DFT results

1. Ti2Cr2N3 (I4/mmm): MACE-MPA-0 (machine-learned potential) mean atomic volume 9.7 A^3/atom
2. Au3 Fe2 Ge1 (P6_3/mmc): r²SCAN mean atomic volume 17.0 A^3/atom
3. AuAg4In (Cmmm): PET-OMat-S (machine-learned potential) mean atomic volume 18.5 A^3/atom
4. delafossite copper scandium oxide (R-3m): rigid-ion Morse (force field) mean atomic volume 12.7 A^3/atom [experiment: volume 12.75 Å³/atom (diffraction)]
5. Hf4 S5 Se5 Ti1 (P3m1): PET-MAD-S 1.6+D3(BJ) (machine-learned potential) mean atomic volume 23.1 A^3/atom
6. Hf1 N2 Si1 Ti4 (P-6m2): HSE06 mean atomic volume 13.4 A^3/atom
7. Mo3Au5 (Pmm2): r²SCAN mean atomic volume 16.9 A^3/atom
8. Pb1 S2 Zn1 (P4/mmm): r²SCAN mean atomic volume 21.8 A^3/atom